Simulation summary

Compound & Space group & Case & Method & Calculated band gap [eV] & expt. \\
\hline
Hf$_{2}$P$_{3}$I$_{3}$ & Pm & - & PBEsol & 0.00 & - \\
NbNO & C2/m & - & HSE06@PBE & 2.84 & NbNO (P21/c): band gap = 2.1 eV (film) \\
HfSn$_{3}$S$_{8}$ & - & 2D sheet & HSE06@PBE & 1.85 & - \\
(110)-oriented zinc-blende Si$_{0.5}$Ge$_{0.5}$ surface & F$\bar{4}$3m & 5.9 Å thick hydrogen-passivated film & LDA & 1.55 & Si0.5Ge0.5 (alloy, amorphous): optical gap = 1.45 eV (film, hydrogenated a-Si,Ge:H, about 50 at.% Ge, glow discharge, Tauc plot) \\
AlBP$_{2}$ & P$\bar{4}$m2 & - & PBE & 0.72 & - \\
Cd₆SeSTe₄ & P3, No. 143 & - & HSE06@PBE & 1.09 & - \\
Al4TeSeS2 & - & sheet & PBEsol+D3(BJ) & 1.49 & - \\
(11$\bar{2}$0)-oriented InGaNSb surface & P3m1 & 7.7 Å slab & PBE & 0.21 & - \\
(010)-oriented ordered GeSe$_{0.5}$Te$_{0.5}$ surface & Cm & 12.1 Å slab & HSE06@PBE & 1.08 & - \\
(100)-oriented Ag$_{2}$SnTe$_{3}$ surface & Imm2 & 4.6 Å slab & LDA & 0.61 & bulk Ag2SnTe3 (phase not stated): band gap = 0.08 eV (electrical) \\
(11$\bar{2}$0)-oriented ordered In$_{0.5}$Ga$_{0.5}$P surface & P3m1 & 6.1 Å slab & PBEsol & 1.09 & bulk In0.5Ga0.5P (alloy, F-43m): band gap = 1.85 eV (direct) \\
Sn$_{3}$GeHfSiN$_{8}$ & Pm & - & PW91 & 0.96 & - \\
zinc-blende GaSb & - & - & optB88-vdW & 0.00 & band gap = 0.81 eV (zincblende, 4 K) \\
ordered CdS$_{0.25}$Se$_{0.25}$Te$_{0.5}$ & R3m & - & HSE06 & 0.91 & - \\
TiGeN$_{2}$O & Cc & - & PBEsol & 2.58 & - \\
Sb4Se3Te3 & Pmn21 & sheet, 1 layer & HSE06@PBE & 0.68 & bulk Sb2Se1.5Te1.5 (alloy): optical gap = 0.09 eV (optical properties) \\
Cu & - & slab model of the (110) surface, roughly 11 Å in thickness, outermost Cu sites occupied by Sb & PBEsol & 0.00 & - \\
(11$\bar{2}$0)-oriented AlBN$_{2}$ surface & R3m & 5.7 Å slab & HSE06@PBE & 3.88 & - \\
WMoS4 & Cm & sheet, 1 layer & r2SCAN+rVV10 & 1.93 & WMoS4 (alloy, P63/mmc): band gap = 2.2 eV (1 layer, 300 K, scanning tunnelling spectroscopy) \\
AlTaO$_{4}$ & P2/c & - & PBEsol & 3.62 & - \\
(001)-oriented ordered Hf$_{0.5}$Ti$_{0.5}$O$_{2}$ surface & C2/m & 7.2 Å slab & PBEsol & 2.87 & Hf0.5Ti0.5O2 (orthorhombic, Pbcn): optical gap = 3.42 eV (nanostructure, nanocrystalline sputtered film, allowed indirect transition, optical transmission) \\
In3GaTe4 & I-42m & - & r2SCAN & 0.16 & - \\
In3Al2P4Sb & Cm & (010) surface, 6.2 Å film & HSE06@PBE & 1.11 & - \\
(100)-oriented Co$_{2}$NiSi$_{6}$ surface & I4/mmm & 7.5 Å slab & r2SCAN & 0.00 & - \\